Fe5Co3 in Cmmm / GGA-PBE / lattice parameter a 2.830 Å / b-axis lattice constant 4.036 Å / c-axis length 16.05 Å / mass density 8.259 g/cm^3 / average nearest-neighbor distance 2.449 Å / shortest Fe–neighbor distance in the first coordination shell 2.448 Å
FeB in No. 62 / GGA-PBEsol / lattice parameter a 5.315 Å / b-axis lattice constant 2.941 Å / c-axis length 3.958 Å / mass density 7.157 g/cm^3 / average nearest-neighbor distance 1.955 Å / shortest B–neighbor distance in the first coordination shell 1.793 Å [experiment: a = 5.493 Å (polycrystal, XRD, on the paper's own axes), density 6.75 g/cm³]
Zr₆NiZn in No. 200 / GGA-PBEsol / lattice parameter a 5.373 Å / mass density 7.187 g/cm^3 / average nearest-neighbor distance 2.736 Å / shortest Zn–neighbor distance in the first coordination shell 3.013 Å / maximum distance from Zn to its first-shell neighbors 3.013 Å
BaSrNBr in No. 160 / GGA-PBEsol / lattice parameter a 3.988 Å / c-axis length 22.81 Å / mass density 5.055 g/cm^3 / average nearest-neighbor distance 2.813 Å / shortest Br–neighbor distance in the first coordination shell 3.191 Å / maximum distance from Br to its first-shell neighbors 3.461 Å
ordered Sn₀.₅Si₀.₅O₂ in No. 51, 6 GPa / r²SCAN / lattice parameter a 5.405 Å / b-axis lattice constant 5.583 Å / c-axis length 8.372 Å / mass density 2.771 g/cm^3 / average nearest-neighbor distance 1.681 Å / shortest O–neighbor distance in the first coordination shell 1.585 Å
NiAs-type TiSb in P63/mmc / GGA-PBE / lattice parameter a 4.051 Å / c-axis length 6.247 Å / mass density 6.345 g/cm^3 / average nearest-neighbor distance 2.812 Å [experiment: a = 4.07 Å (NiAs type, X-ray diffraction)]
CrWSb2 in P-3m1 / GGA-PBE / lattice parameter a 4.034 Å / c-axis length 5.950 Å / mass density 9.491 g/cm^3 / average nearest-neighbor distance 2.753 Å
TmFeGe3 in Pm-3m / GGA-PBE / lattice parameter a 6.305 Å
Y3Fe6NiB2 in P63/mmc / GGA-PBE / lattice parameter a 5.099 Å / c-axis length 14.58 Å
Ti₄Co₇Ge₆ in No. 229, 4 GPa / GGA-PBEsol / lattice parameter a 7.510 Å / mass density 8.152 g/cm^3 / average nearest-neighbor distance 2.419 Å / shortest Ti–neighbor distance in the first coordination shell 2.655 Å / maximum distance from Ti to its first-shell neighbors 2.696 Å / volumetric change -1.951 %
Al₂GaP₂As in No. 156 / GGA-PBE / lattice parameter a 3.947 Å / c-axis length 9.668 Å / mass density 3.317 g/cm^3 / average nearest-neighbor distance 2.401 Å / shortest Ga–neighbor distance in the first coordination shell 2.388 Å / maximum distance from Ga to its first-shell neighbors 2.446 Å
CuFeSe₂ in No. 156, (0001) plane strained biaxially by -0.75% / GGA-PBE / lattice parameter a 3.877 Å / c-axis length 6.563 Å / mass density 5.392 g/cm^3 / average nearest-neighbor distance 2.376 Å / shortest Se–neighbor distance in the first coordination shell 2.340 Å / maximum distance from Se to its first-shell neighbors 2.426 Å [experiment: unstrained CuFeSe2 (eskebornite, Pm-3m): density 5.35 g/cm³ (directly measured)]
Li₂BiSbS₄ in No. 51 / GGA-PBE / lattice parameter a 5.588 Å / b-axis lattice constant 5.375 Å / c-axis length 11.22 Å / mass density 4.661 g/cm^3 / average nearest-neighbor distance 2.688 Å / shortest Bi–neighbor distance in the first coordination shell 2.688 Å
Mn₂Fe₃ in No. 69, uniaxially strained by -2.4% along [010] / GGA-PBEsol / lattice parameter a 2.825 Å / b-axis lattice constant 3.826 Å / c-axis length 19.71 Å / mass density 8.652 g/cm^3 / average nearest-neighbor distance 2.376 Å / shortest Mn–neighbor distance in the first coordination shell 2.374 Å
AuAl₂Bi₂ in No. 15, uniaxially strained by +0.5% along [001] / GGA-PBEsol / lattice parameter a 11.69 Å / b-axis lattice constant 6.234 Å / c-axis length 6.461 Å / mass density 9.471 g/cm^3 / average nearest-neighbor distance 2.694 Å / shortest Al–neighbor distance in the first coordination shell 2.558 Å
FeSb in No. 63 / GGA-PBEsol / lattice parameter a 3.966 Å / b-axis lattice constant 6.813 Å / c-axis length 4.978 Å / mass density 8.770 g/cm^3 / average nearest-neighbor distance 2.543 Å [experiment: FeSb (hexagonal, P63/mmc): density 8.05 g/cm³ (X-ray diffraction)]